compound, symmetry, system, theory, remark, result, experiment
Ga2Te5, I4/m, -, r2SCAN+rVV10, -, calculated width of the largest electronic gap close to EF 1.264 eV; calculated ε(lowest unoccupied) − ε(highest occupied) 1.264 eV, "Ga2Te5 (I4/m): smallest direct gap 1.36 eV (film, optical absorption corrected for scattering)"
orthorhombic BeSiN2, -, "Ni_Si, site fraction 1/8", HSE06, -, calculated width of the largest electronic gap close to EF 3.342 eV; calculated ε(lowest unoccupied) − ε(highest occupied) 1.071 eV; total magnetization of the cell 2 μ_B; maximum site-projected spin moment 1.416 μ_B, -
ScAgTe2, P-3m1, "Se_Te, 12.5% Se-doped", HSE06, -, calculated width of the largest electronic gap close to EF 0.944 eV; calculated ε(lowest unoccupied) − ε(highest occupied) 0.944 eV, -
orthorhombic FeSi2, -, "Hf_Fe (site 2 of 2), site fraction 1/16", DD-RSH-CAM, -, calculated width of the largest electronic gap close to EF 0.896 eV; calculated ε(lowest unoccupied) − ε(highest occupied) 0.896 eV, "undoped FeSi2 (β, orthorhombic, Cmce): band gap 0.87 eV (298 K, direct)"
Sn3PtS7Se, Cm, "Sb_Sn (next to 6 S), site fraction 1/6", LDA, doubtful, calculated width of the largest electronic gap close to EF 0.227 eV, -
MgSc2MnO6, R-3, -, r2SCAN+rVV10, -, calculated width of the largest electronic gap close to EF 2.871 eV; calculated ε(lowest unoccupied) − ε(highest occupied) 2.871 eV, -
Mg2SiO4, Cmc21, "Ga_Si, site fraction 1/6", LMBJ, -, calculated width of the largest electronic gap close to EF 6.258 eV; calculated ε(lowest unoccupied) − ε(highest occupied) 0.000 eV, "undoped Mg2SiO4 (forsterite, Pnma): band gap 8.7 eV (300 K, normal-incidence specular reflectance)"
high-pressure clinoenstatite (MgSiO3), C2/c, -, PBE0, -, calculated width of the largest electronic gap close to EF 7.365 eV; calculated ε(lowest unoccupied) − ε(highest occupied) 7.365 eV, "MgSiO3 (enstatite, Pbca): band gap 8.8 eV (300 K, normal-incidence specular reflectance)"
Mg2CdZnO4, P4/mmm, -, r2SCAN, -, calculated width of the largest electronic gap close to EF 1.225 eV; calculated ε(lowest unoccupied) − ε(highest occupied) 1.225 eV, -
Na5Co2S4Br, I4mm, "neutral Co vacancy, 36-atom cell", PBEsol, "doubtful: the moment doesn't fit the electron count, so bands are partly filled on this k-mesh", calculated width of the largest electronic gap close to EF 0.255 eV; calculated ε(lowest unoccupied) − ε(highest occupied) 0.000 eV, -
In3Al3P5As, P1, "Pb_In (site 2 of 3), site fraction 1/6", HSE06, -, calculated width of the largest electronic gap close to EF 0.683 eV; calculated ε(lowest unoccupied) − ε(highest occupied) 0.000 eV, -
In6TeO12, R-3, -, DD-RSH-CAM, -, calculated width of the largest electronic gap close to EF 3.759 eV; calculated ε(lowest unoccupied) − ε(highest occupied) 3.759 eV, -